- monoclinic Cd8Mg2S6TeSe3 (Pm), P = 4 GPa: DFT-r2SCAN a 7.179 Å, b lattice parameter 4.156 Å, unit cell dimension c 17.07 Å, crystallographic density D_x 4.952 g cm⁻³, average nearest-neighbor distance 2.508 Å, smallest first-neighbour distance of selenium 2.484 Å
- tetragonal FeMnSi4 (P4/mmm): DFT-PBEsol a 2.701 Å, unit cell dimension c 10.22 Å, crystallographic density D_x 4.967 g cm⁻³, average nearest-neighbor distance 2.349 Å
- trigonal Pt5SSe4Te5 (P3m1): r²SCAN+rVV10 a 3.894 Å, unit cell dimension c 25.57 Å, crystallographic density D_x 9.701 g cm⁻³, average nearest-neighbor distance 2.602 Å
- infinite-layer NiLaO2: DFT-r2SCAN a 3.947 Å, unit cell dimension c 3.375 Å, crystallographic density D_x 7.253 g cm⁻³, average nearest-neighbor distance 2.129 Å, smallest first-neighbour distance of oxygen 1.973 Å, longest O–neighbour distance in the first coordination sphere 1.973 Å; vs experimental value: a = 3.958, c = 3.363 Å (infinite-layer tetragonal, 300 K, powder XRD)
- hexagonal InHf2P (P6_3/mmc), biaxial ε_∥ = +1.5%, (0001) plane: DFT-r2SCAN a 3.600 Å, unit cell dimension c 14.82 Å, crystallographic density D_x 10.04 g cm⁻³, average nearest-neighbor distance 2.663 Å, smallest first-neighbour distance of indium 3.080 Å, longest In–neighbour distance in the first coordination sphere 3.080 Å
- orthorhombic strontium hafnate (Cmcm), [100] axis strained uniaxially by +1%: DFT-HSE06 a 5.982 Å, b lattice parameter 12.29 Å, unit cell dimension c 5.723 Å, crystallographic density D_x 4.959 g cm⁻³, average nearest-neighbor distance 2.036 Å, smallest first-neighbour distance of oxygen 1.857 Å; vs experimental value: unstrained SrHfO3 (perovskite): density 7.74 g/cm³ (from unit-cell volume)
- Mg2CrTaN4 (P2/m), +1.5% uniaxial strain along [100]: DFT-HSE06 a 5.276 Å, b lattice parameter 3.040 Å, unit cell dimension c 5.306 Å, crystallographic density D_x 6.973 g cm⁻³, average nearest-neighbor distance 2.124 Å, smallest first-neighbour distance of magnesium 2.197 Å
- Mg4Zn3O7 (R-3m), -2% biaxial strain in the (0001) plane: DFT-r2SCAN a 2.933 Å, unit cell dimension c 51.83 Å, crystallographic density D_x 5.228 g cm⁻³, average nearest-neighbor distance 2.086 Å, smallest first-neighbour distance of zinc 2.115 Å, longest Zn–neighbour distance in the first coordination sphere 2.122 Å
- monoclinic SnZnCu2S3Se (Cc): DFT-r2SCAN a 10.93 Å, b lattice parameter 7.810 Å, unit cell dimension c 7.783 Å, crystallographic density D_x 4.862 g cm⁻³, average nearest-neighbor distance 2.318 Å, conventional unit cell angle β 90.09 °
- Ta2V3W (R-3m), +1% biaxial strain in the (11-20) plane: DFT-r2SCAN a 5.099 Å, unit cell dimension c 12.63 Å, crystallographic density D_x 12.36 g cm⁻³, average nearest-neighbor distance 2.677 Å, smallest first-neighbour distance of tantalum 2.964 Å, longest Ta–neighbour distance in the first coordination sphere 3.147 Å
- tetragonal Ga5RhU (P4/mmm): DFT-PBEsol a 4.258 Å, unit cell dimension c 6.684 Å, crystallographic density D_x 9.450 g cm⁻³, average nearest-neighbor distance 2.634 Å; vs experimental value: a = 4.299, c = 6.8 Å (HoGa5Co type)
- tetragonal Al3Cu3Ag (I4mm): DFT-r2SCAN a 3.162 Å, unit cell dimension c 19.20 Å, crystallographic density D_x 6.567 g cm⁻³, average nearest-neighbor distance 2.562 Å
- orthorhombic Mo3W2Nb3 (Immm), biaxial ε_∥ = -2%, (001) plane: DFT-r2SCAN a 3.138 Å, b lattice parameter 4.425 Å, unit cell dimension c 18.57 Å, crystallographic density D_x 12.03 g cm⁻³, average nearest-neighbor distance 2.713 Å, smallest first-neighbour distance of niobium 2.712 Å
- triclinic C14H4S12 (P-1): HSE06+D3 a 6.322 Å, b lattice parameter 6.522 Å, unit cell dimension c 12.27 Å, crystallographic density D_x 1.909 g cm⁻³, average nearest-neighbor distance 1.432 Å, smallest first-neighbour distance of hydrogen 1.083 Å
- cubic Sc4GeTe3 (Pm-3m): DFT-r2SCAN a 5.801 Å, crystallographic density D_x 5.404 g cm⁻³, average nearest-neighbor distance 2.900 Å, smallest first-neighbour distance of germanium 2.900 Å, longest Ge–neighbour distance in the first coordination sphere 2.900 Å
- Ag3TeSe4 (C2/m), C2/m order with 42% unlike pairs: DFT-r2SCAN a 11.11 Å, b lattice parameter 7.967 Å, unit cell dimension c 4.063 Å, crystallographic density D_x 7.087 g cm⁻³, average nearest-neighbor distance 2.712 Å